Simulation summary

In the lab, Cl3 In1 (C2/m) shows a formation enthalpy of -128.4 kcal/mol (298 K). optB86b-vdW predicts that monoclinic Cl3 In1 in C2/m has a formation energy of -1.30 eV/atom.
In the lab, TiB2 (P6/mmm) shows a linear thermal expansion coefficient of 8 10⁻⁶/K. r²SCAN, fully quasi-harmonic predicts that hexagonal TiB₂ has a mean linear thermal expansion at 300 K in the full quasi-harmonic approximation by r2SCAN of 5.1 10⁻⁶/K.
DFT-r2SCAN gives LiPdH in P4/mmm a logarithmic mean energy of the phonons that couple in r2SCAN of 46.9 meV and a product of λ and the phonons' mean square energy in r2SCAN of 1971 meV².
DFT-r2SCAN predicts that cubic Ca1 In6 Sn1 in Fm-3m has a formation energy of -0.16 eV/atom.
DFT-HSE06 predicts that cubic Hf1 Na1 O6 Sb1 Sr1 in F-43m has a calculated band gap of 5.46 eV.
DFT-r2SCAN predicts that trigonal H1 In2 Ti6 in P-3m1 has a resistivity at 300 K of 120.5 μΩ cm.
DFT-r2SCAN gives Pr3Mg2Au3Pb in Amm2 (remark: 4f moments left out) a magnetic moment of 0.00 μB/atom.
DFT-r2SCAN predicts that hexagonal Ac1 Ni1 Pb1 in P-6m2 has a volume of 27.3 Å³/atom.
DFT-r2SCAN predicts that rhombohedral F6 K1 V1 in R-3 has a highest vibration at Γ, without the longitudinal shift of 671 cm⁻¹, a strongest Raman line between 120 and 400 cm⁻¹ of 332 cm⁻¹, a scattering efficiency of the strongest Raman line between 120 and 400 cm⁻¹ of 75.2 10⁻⁹ per cm and steradian, a scattering efficiency of all the Raman lines between 120 and 400 cm⁻¹, longitudinal ones aside of 99.8 10⁻⁹ per cm and steradian and a share of the strongest Raman line between 120 and 400 cm⁻¹ in the spectrum's area of 26 %.
r²SCAN+rVV10 gives tetragonal Bi1 Sn1 Te1 in P4/nmm a share of sunlight that a flat surface absorbs of 22 %, a plasmonic quality −ε1/ε2 at 250 nm of 1.38 and a ratio of the second-greatest to the greatest of the three principal plasma energies of 0.64.
r²SCAN+rVV10 gives K2NiS2 in Ibam a magnetic moment of 0.00 μB/atom.
DFT-r2SCAN gives orthorhombic C1 S3 Sc4 in Cmmm a magnetic moment of 0.00 μB/atom.
r²SCAN+D4 predicts that tetragonal F2 Hg1 in P4/nmm has a density of 9.89 g/cm³ and an energy above competing phases of 28 meV/atom.
As measured, Ir3 U1 (Pm-3m) has a volume of 16.28 Å³/atom (diffraction). DFT-PBEsol gives cubic Ir3 U1 in Pm-3m a volume of 16.0 Å³/atom.
Experiment gives Na2WO4 (Fd-3m) a highest zone-centre phonon of 925 cm⁻¹ (cubic spinel, powder, 300 K, Raman spectroscopy). DFT-r2SCAN gives spinel Na₂WO₄ (remark: without LO-TO splitting) a highest zone-center phonon of 942 cm-1.
HSE06+D3 gives trigonal As2 Hg1 O6 in P-31m a formation energy of -1.11 eV/atom.
r²SCAN+rVV10 gives monoclinic I2 Pt1 Rh1 Se2 in P2/m a volume of 27.4 Å³/atom.
r²SCAN+rVV10 predicts that orthorhombic Bi1 F1 O1 in Pnma has a formation energy of -1.95 eV/atom.
Boltzmann equation in PET-MAD, on a structure that the potential relaxed and DFT didn't predicts that RbSbO2 in C2/c (temperature: 300) has a share of the lattice thermal conductivity that is tunnelling between modes at 300 K by the Boltzmann equation in a learned potential of 12 %, a share of the heat-carrying phonons' scattering that is by four-phonon collisions at 300 K by the Boltzmann equation in a learned potential of 21 % and a free path beyond which half of the heat is carried at 300 K by the Boltzmann equation in a learned potential of 8.8 nm.
DFT-r2SCAN gives orthorhombic In5 Sn3 in Pmma a density of 6.26 g/cm³, a cohesive energy of 2.68 eV/atom and a states at Fermi level of 0.34 per eV per atom.
DFT-r2SCAN gives monoclinic Bi2 Cl8 Hg3 Se2 in C2/m a magnetic moment of 0.00 μB/atom.
DFT-r2SCAN predicts that monoclinic Cl2 Nb1 Se2 in C2/m has a hole mass in the heaviest direction of 6.04 mₑ, a holes' distance to the next band at their edge of 1.17 eV, an electrons' least distance to the next band, among the states near their edge of 1.03 eV, a holes' least distance to the next band, among the states near their edge of 0.96 eV and a mean hole mass within the layers in r2SCAN of 2.55 mₑ.
r²SCAN+rVV10 predicts that hexagonal Ba1 Ca1 H1 N1 in P6₃mc has a formation energy of -0.82 eV/atom.
r²SCAN, for the best-conducting or the mean polarisation gives tetragonal Ca1 Lu1 Pd2 in P4/mmm an energy of the lowest plasmon for the best-conducting or the mean polarisation of 10.28 eV.
DFT-r2SCAN gives CsAcZr2O6 in Pmma a volume of 14.8 Å³/atom.
r²SCAN+rVV10 gives hexagonal Na1 Nb1 S2 in P6₃/mmc a calculated least direct gap of 1.58 eV.
isotropic Eliashberg theory in PBEsol predicts that LiIr3 in Imm2 has a superconducting temperature by isotropic Eliashberg theory of 0.6 K.
DFT-r2SCAN gives ScCuSi in I4/mmm a volume of 15.8 Å³/atom.
r²SCAN+rVV10 predicts that Li2CuP in P63/mmc has a density of 3.40 g/cm³, an energy above competing phases of -47 meV/atom, a cohesive energy of 3.35 eV/atom and a states at Fermi level of 0.09 per eV per atom.
r²SCAN, for one domain at 0 K predicts that cubic Al3 Cl1 Na4 O12 Ti3 in P-43n has a size of the longitudinal piezoelectric coefficient d along c of 0.0 pC/N.
DFT-HSE06 predicts that rhombohedral Cr1 F8 Hg1 in R-3 has a calculated band gap of 1.33 eV.
DFT-r2SCAN predicts that tetragonal Bi2 Cl1 La1 O4 in P4/mmm has an electronic permittivity of 5.25.